## Sn2NiF6 [P-3], (10-10) surface, 20.3 Å film
HSE06 results
maximum atom-resolved spin moment: 1.802 μB

## potassium gadolinium sulfide (KGdS2) [#166]
PBEsol results
maximum atom-resolved spin moment: 6.776 μB

## hexagonal cesium vanadium trichloride(11-20) [#194], film 10.8 angstroms in thickness
PBEsol results
remark: not the ground state
maximum atom-resolved spin moment: 1.891 μB

## barium iridium oxide (Ba2IrO4) [#123]
LDA results
remark: not the ground state; doubtful: the moment doesn't fit the electron count, so bands are partly filled on this k-mesh
maximum atom-resolved spin moment: 1.453 μB
observed: Ba2IrO4 (I4/mmm): ordered moment = 0.34 μB (for Ir, muon spin rotation)